Simulation summary

GGA-PBE gives Sn substituting for Ta in BaSrHfTaO6 (F-43m) (1 in 4) a density of states within about 0.4 eV of the Fermi level of 0.182 states/eV per atom.
AM05 gives an Ag_Li center in LiHg₃ (No. 194) (+1.2% biaxial strain in the (0001) plane, 1/6 doping) a density of states within about 0.4 eV of the Fermi level of 0.259 states/eV per atom.
SevenNet-l3i5 (machine-learned potential) predicts that Ir₃RuRh₆Ni₂Al₁₂ (No. 42) has a shear modulus (Hill average) of 52.24 GPa, a Young's modulus (Hill average) of 143.9 GPa, a highest zone-centre vibration of the computed cell of 342.5 cm⁻¹, an energy of mixing from Ru2Rh3NiAl6 and Ir2Rh3NiAl6 in the Pmmm structure of -3.806 meV/atom, a Poisson's ratio (Hill average) of 0.378 and a longitudinal speed of sound in a polycrystal of 5.445 km/s.
GGA-PBEsol gives a Va_Ta (q = 0) center (4-fold site) in Ta₃VO₁₀ (No. 81) (supercell size: 28 atoms, reference: pure elements) a defect formation energy of 17.3 eV.
GGA-PBE predicts that a LaNbO₄(001) slab (No. 88) (d_slab = 5.9 Å) has a surface energy of 0.6 J/m².
PBE+D3 predicts that a Vac_Zn (q = 0) center (site 5 of 6) in Zn₆S₂Se₃Te (No. 156) (supercell size: 36 atoms) has a calculated gap between filled and empty levels of 0.000 eV.
HSE06@PBE gives a (010)-oriented slab of Cd₂SnO₄ (with a thickness of about 10 Å) an electron affinity of 5.1 eV.
LDA predicts that a 2D sheet of ZrTiTe₂Se₂ has a work function of 5.2 eV.
PET-OMAD-S+D3(BJ) (machine-learned potential) gives a Sn_P center (site 1 of 2) in Al₃InGa₂P₃As₃ (No. 8) (on 1 of 9 sublattice sites) a substitution energy of 1.9 eV.
r²SCAN predicts that LaThW₂B₈ (No. 38) has a density of states within about 0.4 eV of the Fermi level of 0.236 states/eV per atom and an energy of mixing from ThWB4 and LaWB4 in the Cmmm structure of -1.364 meV/atom.
PET-MAD-S 1.6 (machine-learned potential) gives FeB-type LaSi a volume of 25 Å³ per atom. When LaSi (Pnma) is measured, the volume is 25.16 Å³/atom (diffraction).
GGA-PBE predicts that a HfMoCN(11-20) slab (No. 156) (d_slab = 5.9 Å) has a work function of 3.8 eV.